{"compound": "LiKGeF6", "space_group": "P312", "method": "r2SCAN", "total (electronic + ionic) dielectric constant": 4.7}
{"compound": "wurtzite CdS", "space_group": "P63mc", "system": "+2% uniaxial strain along [0001], other dimensions held", "measured": "CdS (F-43m): highest zone-centre phonon = 246 cm⁻¹ (film, 4.1 nm, 100 K, in situ resonant Raman)", "method": "PBEsol", "remark": "without LO-TO splitting", "top zone-centre optical mode [1/cm]": 286}
{"compound": "In3P2Sb", "space_group": "I-4m2", "method": "BLYP", "remark": "doubtful: it includes the strain energy of another functional's geometry", "E_form [eV per atom]": -0.20}
{"compound": "Cu3Au2", "space_group": "R-3m", "method": "r2SCAN", "a-axis length [Å]": 4.887, "c-axis lattice parameter [Å]": 10.79, "D_calc [g cm⁻³]": 13.05, "mean nearest-neighbor separation [Å]": 2.521}
{"compound": "CuFr5O2Se", "space_group": "P4/mmm", "system": "in the unit cell of Fr5CuO2Po", "method": "r2SCAN", "mean nearest-neighbor separation [Å]": 2.769, "mean Se-site bond distance (CN = 12) [Å]": 4.132}
{"compound": "LiBO2", "space_group": "Cc", "measured": "LiBO2 (P21/c): formation enthalpy = -1019.2 kJ/mol (298.15 K)", "method": "MACE-MPA-0 (machine-learned potential)", "E_form [eV per atom]": -2.53}
{"compound": "Sn3Pt2S8Se2", "space_group": "P3m1", "system": "-1% uniaxial strain along [11-20]", "method": "r2SCAN+rVV10+SOC", "volume per atom [A^3/atom]": 21.9}
{"compound": "CoCu2In2", "space_group": "P3m1", "system": "on the lattice of CoAu2In2", "method": "PET-OMat-S (machine-learned potential)", "remark": "without LO-TO splitting", "top zone-centre optical mode [1/cm]": 168}